DFT results

Ni2GaAl [Fm-3m, #225] by r²SCAN -> calculated E_gap 0.00 eV
Rb3NaTa4O12 [Amm2, #38], without spin polarization by r²SCAN -> mass density 7.64 g/cm³, energy of cohesion 6.30 eV atom⁻¹
PdBeSi [F-43m, #216], wavelength: 532, thickness: 10 by PBEsol, from the optical spectrum -> Drude plasma energy ħω_p 8.70 eV
WNiSiP [P63mc, #186] by GGA-PBE -> formation energy from the elements -0.36 eV atom⁻¹
Cs2PdICl5 [I4mm] by HSE -> calculated E_gap 1.28 eV
RbCdSb [P-6m2, #187] by HSE -> calculated Eg^dir 0.76 eV
SrRhAl4Si2 [P4/mmm] by phonons alone in PBEsol, at 300 K -> electron MFP at 300 K 12.5 nm
BaY2Si3O10 [P21/m, #11] by r²SCAN -> high-frequency relative permittivity 3.05, lowest Γ-point optical vibrational wavenumber 63 1/cm, ω_max(Γ) with LO–TO splitting 1084 1/cm, average frequency of the IR-active modes 123 1/cm
Sc2Se3 [R-3] by r²SCAN -> formation energy from the elements -1.94 eV atom⁻¹
Cs2LiAlCl6 [P-3m1, #164] by r2SCAN+rVV10 -> mass density 3.26 g/cm³, energy of cohesion 3.68 eV atom⁻¹
ZnInPS [Pca21, #29] by HSE -> net spin moment 0.00 Bohr magnetons per atom
nickeline (nickel arsenide) by r²SCAN -> volume 14.1 Å³ per atom; vs observed: volume 14.07 Å³/atom (diffraction)